First-principles data

Compound  Space group  Case  Theory  Remark  Result  experiment
In₂Al₂P₃As  R3m  -  PET-OMat-S (machine-learned potential)  without LO-TO splitting  ω_max(Γ) 424 cm-1  -
Ga₂Al₂As₂PSb  P2  -  HSE06  -  V/N 23.7 Å3/atom  -
Mg₈SeSTe₆  Pm  -  PBEsol  -  lowest optical-branch frequency at the BZ center (negative for an imaginary mode) 38.17 cm-1  -
MnSF  P3m1  -  r2SCAN+rVV10  not the ground state  ΔE_f -1.69 eV/atom  -
Pb₃ZnSeTe₃  Amm2  -  PBEsol  -  calculated smallest direct gap 0.512 eV  -
ZrSiC₂  P3m1  -  revTPSS  -  direction-averaged hole mass m_h (harmonic mean) 0.387 m₀  -
Sr2CdO3  I4/mmm  -  PBEsol+U  doubtful  direction-averaged hole mass m_h (harmonic mean) 1.283 m₀  -
wurtzite ZnS  P6₃mc  shear strain of +4.5% between the [1-100] and [0001] directions  PBEsol  -  calculated energy band gap 2.09 eV  unstrained ZnS (2H, P63mc): band gap 3.91 eV (2 K, gap at Gamma)
RuPtAl2  Pmmm  -  mBEEF  -  density of states within about 0.2 eV of the Fermi energy 0.207 states/eV per atom; average v_F 7.838 10⁵ m/s  -
InScCu₂O₂Te₂  P4mm  -  r2SCAN  -  V/N 17.8 Å3/atom  -
ordered Cs₁.₅Rb₀.₅S  P-4m2  external pressure of 1 GPa  PBEsol  -  V/N 39.4 Å3/atom  -
potassium gallium aluminum oxide (K₂GaAlO₄)  I-4  -  HSE06  -  V/N 14.9 Å3/atom  -
lead titanium oxide (PbTi₂O₅)  Pmmn  external pressure of 6 GPa  PET-MAD-S 1.6+D3(BJ) (machine-learned potential)  -  V/N 11.4 Å3/atom  -
zinc-blende BP  F-43m  -  AFQMC  -  incompressibility 170 GPa  bulk modulus 174 GPa (zinc blende, powder, 300 K, XRD in diamond anvil cell)
NaK2TlBr4  Cmmm  -  MACE-MPA-0 (machine-learned potential)  -  V/N 35.4 Å3/atom  -
indium copper antimonide (InCuSb)  F-43m  fixed AgCuSb cell  r2SCAN  -  free-carrier plasma energy averaged over all directions 7.810 eV; direction-averaged resistivity scaling figure of merit (ρ_0λ) 10.08 10⁻¹⁶ Ω m²  -
PbGe2  P-3m1  -  PET-MAD-S 1.6 (machine-learned potential)  -  ΔE_f 0.18 eV/atom  -
Ca3AtI5  R3  -  PET-MAD-S 1.6+D3(BJ) (machine-learned potential)  -  ΔE_f -2.04 eV/atom  -
intermetallic LaCuGa₂Al  I-4m2  fixed LaAgGa₂Al cell  HSE06  -  density of states within about 0.2 eV of the Fermi energy 0.218 states/eV per atom  -
BaAsH  P21/m  -  PBEsol+SOC  -  V/N 25.0 Å3/atom  -
CuGaC4P4  P-43m  -  r2SCAN+D3(BJ)-ATM  -  average high-frequency dielectric constant 3.477; n_∞ (orientational average) 1.865; birefringence n_∥ − n_⊥ relative to the optic axis 0.000  -
CdZn₃Se₃Te  Cm  -1.5% [001] uniaxial strain  r2SCAN  -  calculated smallest direct gap 0.903 eV  -
intermetallic TiZnGa₂  C2/m  -  r2SCAN  -  V/N 14.8 Å3/atom  -
tungsten molybdenum tin carbide (W₂MoSnC₄)  P3m1  -  PBEsol  -  V/N 13.0 Å3/atom  -